DFT results

With DFT-r2SCAN, we obtain for gallium nitride (GaN) (+1% biaxial strain in the (10-10) plane) a cell volume per atom of 12 Å³ per atom. As measured, unstrained GaN (P63mc) has a volume of 11.52 Å³/atom (diffraction). With HSEsol, we obtain for VTiRh₆ (space group P4/mmm, No. 123) a calculated energy band gap of 0.0 eV. With SOGGA, we obtain for MgLa2ZrO6 (space group R-3) (on the lattice of MgLa2TiO6) (remark: without LO-TO splitting) a highest-frequency Γ mode without LO–TO splitting of 783 cm⁻¹. Calculations on MoCo₂ (space group Fd-3m, No. 227) with DFT-r2SCAN yield a lowest ω_opt(Γ) (< 0 if imaginary) of 122.6 cm⁻¹.